Formula & Space group & System & observed & Method & Remark & Result \\
\hline
AlTaW₂ & Fm3̄m, #225 & - & - & HSE06 & - & theoretical bandgap 0.00 eV \\
L12 Fe₃Ga & Pm3̄m, #221 & strained +1.5% in shear between [001] and [110] & unstrained Fe3Ga (Fm-3m): ordered moment = 2.5 μB (for Fe) & r2SCAN & - & average DOS within approximately ±0.2 eV of the Fermi level 0.392 states/eV per atom; mean magnitude of the group velocity on the Fermi surface 3.581 10⁵ m/s; spin polarisation in the vicinity of the Fermi level -42.75 %; maximum atom-resolved spin moment 2.589 μB; E_strain 1.112 meV per atom; shearing stress (τ) 1.965 GPa \\
ZnTa3B8 & P6/mmm & - & - & r2SCAN & - & volume per atom 9.3 Å^3/atom \\
CdIr₂Y₂ & Immm, #71 & - & - & PBEsol & - & longitudinal wave speed cL in a polycrystal 3.851 km s⁻¹; isotropic aggregate VS 1.682 km s⁻¹; elastic-constant Debye temperature TD 205.8 K \\
Pb5Si3 & P-43m & - & - & optB86b-vdW & - & formation energy 0.51 eV atom⁻¹ \\
Mg3BN3 & P63/mmc & +3% uniaxial strain along [1-100] & - & PBEsol & without LO-TO splitting & highest-frequency Γ mode without LO–TO splitting 1804 1/cm \\
ordered Zr₀.₅Ti₀.₅O₂ & C2, #5 & +3% biaxial strain in (001), no Poisson relaxation & - & PET-MAD-S 1.6 (machine-learned potential) & - & E_strain 23.11 meV per atom; mean in-plane stress (negative in compression) 8.649 GPa \\
BeTe & P42/mnm & -2% uniaxial strain along [110] & - & SevenNet-l3i5 (machine-learned potential) & - & E_strain 0.899 meV per atom; uniaxial normal stress (compression negative) -0.575 GPa \\